Within r2SCAN+rVV10, ordered Ga1.5Al0.5NP in No. 160 is found to have a density of states within about 0.2 eV of the Fermi level of 0.060 states/eV per atom. Sc3Sb2Se in No. 71 (uniaxial strain ∥ [100]: -1.2%) was studied in vdW-DF-cx, where its calculated band gap equals 0.00 eV. Within optB86b-vdW, PdSb2 in No. 58 (uniaxial strain ∥ [010]: -1.2%) is found to have a density of states within about 0.2 eV of the Fermi level of 0.387 states/eV per atom, an energy relative to the unstrained cell of 1.320 meV/atom and a uniaxial stress, positive in tension of -1.541 GPa. XA-type CoFe2Si was studied in PBEsol, where its magnetic moment equals 1.22 μB per atom. As measured, it has a saturation moment per atom of 1.3 μB (polycrystal, 1.8 K, SQUID magnetometry). Within r2SCAN+SOC, Sn2Cu2Ni3Co in No. 69 is found to have a calculated band gap of 0.00 eV. Within PBEsol, ScLuO2S in No. 99 is found to have a formation energy of -3.10 eV per atom. LaBrI2 in No. 11 was studied in PBEsol, where its static dielectric constant equals 10.2. Within r2SCAN, YKS2 in No. 166 (+2% (11-20) biaxial strain) is found to have a calculated smallest direct gap of 3.374 eV.